DFT-PBEsol gives NaCl-type magnesium telluride ((001) plane strained biaxially by +0.5%) a mean atomic volume of 25.9 Å³ per atom. Measurements on unstrained MgTe (P63mc) find a volume of 32.42 Å³/atom (diffraction). DFT-PBEsol gives KGdPo$_2$ (P6$_3$/mmc, No. 194) a Debye temperature derived from elastic moduli of 143.6 K. DFT-r2SCAN predicts that Ti8Fe3Ni (P422) (remark: without LO-TO splitting) has a highest-frequency Γ mode without LO–TO splitting of 338 cm-1. DFT-PBEsol predicts that RbMgH2F (P4/mmm) (+2.25% uniaxial strain along [110]) has an elastic strain energy of 1.453 meV per atom and a uniaxial normal stress (compression negative) of 1.747 GPa.